strontium uranate (SrUO4) (No. 166), Se_{O} defect (10-fold site), 1 out of 16
functional: HSE06
calculated max. energy gap near E_F: 2.970 eV
calculated energy separation between the highest filled and lowest empty states: 2.970 eV

K2MgH4Cr2O10 (No. 2)
functional: PBE0
calculated max. energy gap near E_F: 5.042 eV
calculated energy separation between the highest filled and lowest empty states: 5.042 eV

chalcopyrite silver aluminum selenide
functional: BLYP
calculated max. energy gap near E_F: 1.265 eV
calculated energy separation between the highest filled and lowest empty states: 1.265 eV
expt.: band gap 2.55 eV (chalcopyrite)

ReSTe (F-43m), Sn substituting for Re, 1 in 16
functional: HSE06
remark: doubtful: the moment doesn't fit the electron count, so bands are partly filled on this k-mesh
calculated max. energy gap near E_F: 0.356 eV
calculated energy separation between the highest filled and lowest empty states: 0.000 eV
M_tot per cell: 1.75 μB
largest single-site spin moment (m_max): 0.482 μB

Li2SnI4 (No. 2), neutral V_{I} defect (5-fold site), 35-atom supercell
functional: PBEsol
calculated max. energy gap near E_F: 0.822 eV
calculated energy separation between the highest filled and lowest empty states: 0.245 eV

germanium disulfide (GeS2) (No. 43), Se_{S} defect (site 1 of 3), 1 out of 24
functional: r²SCAN+rVV10
calculated max. energy gap near E_F: 2.698 eV
calculated energy separation between the highest filled and lowest empty states: 2.698 eV
expt.: undoped GeS2 (phase not stated): band gap 3.4 eV

In5AlAs6 (No. 146), neutral Al_{In} defect (site 1 of 3), 24-atom supercell
functional: DD-r²SCANH
calculated max. energy gap near E_F: 0.962 eV
calculated energy separation between the highest filled and lowest empty states: 0.962 eV

Cs2GeSe3 (No. 12), neutral V_{Se} defect (site 1 of 3), 36-atom supercell
functional: DD-r²SCANH
calculated max. energy gap near E_F: 3.264 eV
calculated energy separation between the highest filled and lowest empty states: 3.264 eV

Hf2Sn3S10 (No. 164), neutral V_{Hf} defect, 45-atom supercell
functional: HSE06+D3(BJ)
calculated max. energy gap near E_F: 1.688 eV
calculated energy separation between the highest filled and lowest empty states: 1.688 eV

LaTaN2O (No. 26), Ca_{La} defect (8-fold site), 1 out of 8
functional: HSE06
calculated max. energy gap near E_F: 1.477 eV
calculated energy separation between the highest filled and lowest empty states: 0.225 eV
M_tot per cell: 1 μB
largest single-site spin moment (m_max): 0.299 μB
expt.: undoped LaTaN2O (perovskite): optical gap 2.0 eV (powder, from absorption onset wavelength, diffuse reflectance)

zircon-type lutetium orthovanadate (No. 141), Fe_{V} defect, 1 out of 6
functional: r2SCAN
calculated max. energy gap near E_F: 0.864 eV
calculated energy separation between the highest filled and lowest empty states: 0.864 eV
expt.: undoped LuVO4 (I41/amd): band gap 3.8 eV (single crystal)

H6CdI2C2N2O2 (No. 2)
functional: RS-DDH
calculated max. energy gap near E_F: 5.031 eV
calculated energy separation between the highest filled and lowest empty states: 5.031 eV

In3Ga2AlN6 (R3)
functional: HSE06
calculated max. energy gap near E_F: 1.706 eV
calculated energy separation between the highest filled and lowest empty states: 1.706 eV

In2Ga5P7 (No. 8)
functional: TASK
calculated max. energy gap near E_F: 2.268 eV
calculated energy separation between the highest filled and lowest empty states: 2.268 eV

cadmium diphosphide (CdP2) (No. 33), Li_{Cd} defect, 1 out of 8
functional: HSE06
calculated max. energy gap near E_F: 1.923 eV
calculated energy separation between the highest filled and lowest empty states: 0.000 eV
expt.: undoped CdP2 (P43212): band gap 2.02 eV (single crystal, 293 K)

AgAlS2 (P3m1), Te substituting for S (4-fold site), 12.5% Te
functional: HSE06
calculated max. energy gap near E_F: 1.979 eV
calculated energy separation between the highest filled and lowest empty states: 1.979 eV
expt.: undoped AgAlS2 (chalcopyrite, I-42d): band gap 3.13 eV